First-principles data

We ran DFT-r2SCAN on monoclinic CaMg7SeSTe6 in Pm, #6 and found that its theoretical VBM–CBM gap is 2.90 eV.
We ran DFT-r2SCAN on monoclinic La2Ag3Cu in Cm, #8 and found that its electron-phonon resistivity at 300 K is 48.1 μΩ cm.
We ran AM05 on Al8NP7 in P-4m2 (at 6 GPa) and found that its atomic volume is 18.0 Å³/atom.
When hexagonal VNbC2 in P-6m2, #187 is calculated with DFT-PBEsol, the E_form is -0.34 eV per atom.
When RuPt3Ni2 in P3m1 is calculated with DFT-HSE06, the DOS near E_F (about ±0.2 eV) is 0.421 states/eV per atom, the spin polarisation in the vicinity of the Fermi level is -14.20 % and the highest spin moment of any atom is 1.911 μ_B.
We ran PET-OMat-S (machine-learned potential) on PbCaS2 in R-3m and found that its atomic volume is 25.4 Å³/atom.
We ran DFT (LDA) on monoclinic CaMg3O2S2 in C2, #5 and found that its electron effective mass is 0.28 m₀.
We ran rev-vdW-DF2 on RePt8 in I4/mmm and found that its atomic volume is 15.3 Å³/atom.
We ran DFT-r2SCAN on monoclinic K2MgGeSeS3 in Cm, #8 and found that its ε(0) is 7.6.
We ran GW (G0W0 from HSE06) on rhombohedral indium(III) oxide in R-3, #148 (+2.25% shear deformation between [11-20] and [1-100]) and found that its theoretical minimum vertical band gap is 3.027 eV. As measured, unstrained In2O3 (Ia-3) has an optical gap of 3.7 eV.
When tetragonal TiMnSb in P4/nmm, #129 is calculated with DFT (LDA) (remark: doubtful: it includes the strain energy of another functional's geometry), the E_form is -0.36 eV per atom.
When monoclinic NaLa2AgTe4 in P2/m, #10 is calculated with DFT-HSE06, the E_form is -1.37 eV per atom.
We ran PET-MAD-S 1.6 (machine-learned potential) on tetragonal Zr2Ti4CuAgN2 in I4/mmm, #139 and found that its incompressibility is 152 GPa.
We ran SevenNet-0 (machine-learned potential) on Ti3Pt in Pm-3n (at 1.5 GPa) and found that its atomic volume is 15.9 Å³/atom. Experimentally, Ti3Pt (Pm-3n) at ambient pressure has a volume of 15.91 Å³/atom (diffraction).
We ran DFT-PBEsol on tetragonal LuTeCl in P4/nmm, #129 and found that its G_VRH is 35.16 GPa, its Young's modulus E in the Hill approximation is 90.71 GPa, its C11 is 102.8 GPa, its C12 is 67.51 GPa and its C13 is 41.40 GPa.
We ran BEEF-vdW on ScNi4Al in Cmmm and found that its atomic volume is 13.5 Å³/atom.